Simulation summary

LaCu3(10-10) slab (#194) / the study of adsorption in HSE06 (starting from r2SCAN's structures) / E_ads(H) from HSE06: -0.49 eV
antiperovskite Sc3SnC / r2SCAN / shear modulus G: 88 GPa / tensile modulus: 208 GPa
monoclinic tungstic oxide (#14) / r2SCAN with spin-orbit coupling / valence-band-edge spin splitting calculated with r²SCAN: 0.000 meV / r2SCAN k-linear spin-splitting coefficient at the VBM: 0.00 eV Å / r2SCAN Rashba fraction of the VBM spin texture: 0.00 % / conduction-band-edge spin splitting calculated with r²SCAN: 0.000 meV / coefficient of the k-linear term in the conduction-band-edge spin splitting calculated with r2SCAN: 0.00 eV Å
Ag3BiSe4 (C2/m), neutral Ag vacancy / r2SCAN+rVV10 / change in total cell magnetization due to one vacancy: 0.00 μB
Sc2GeO5 (C2/c) / r2SCAN / lowest antisite pair formation energy: 1.75 eV
Ti8TaV15O56 (R3) / HSE06 / calculated band gap: 3.46 eV
wurtzite CdTe (P63mc), interstitial F / r2SCAN, against HSE06's band edges / donor depth below Ec: 1.37 eV / energy of the defect's acceptor level (E_VBM = 0): 0.18 eV / trap depth of the deepest defect level, relative to the nearest band edge: 0.18 eV
lithium cadmium borate (#2) / HSE06+D3 / atomic volume: 10.7 Å³/atom; vs experiment: volume 10.99 Å³/atom (diffraction)
TiRhCu2 (#139) / r2SCAN / volumetric mass density: 8.90 g/cm3 / energy relative to competing phases: -7 meV atom⁻¹ / atomization energy per atom: 4.88 eV per atom / N(EF): 0.43 per eV per atom
W5Mo4 (#139) / r2SCAN / magnetic moment per atom: 0.00 μ_B/atom
Sc4TiN5 (#139) / r2SCAN+rVV10 (remark: 100% if the elements aren't told apart) / surface area fraction of the dominant form on the equilibrium crystal shape: 67 %
orthorhombic ZnGeN2 (Pna21), interstitial Mg / the study of a defect (r2SCAN, against HSE06's band edges) / defect formation energy E_f (EF at midgap, most favorable chemical potentials): 3.24 eV / ΔEf of the interstitial (EF at mid-gap, μ of the pure element): 1.65 eV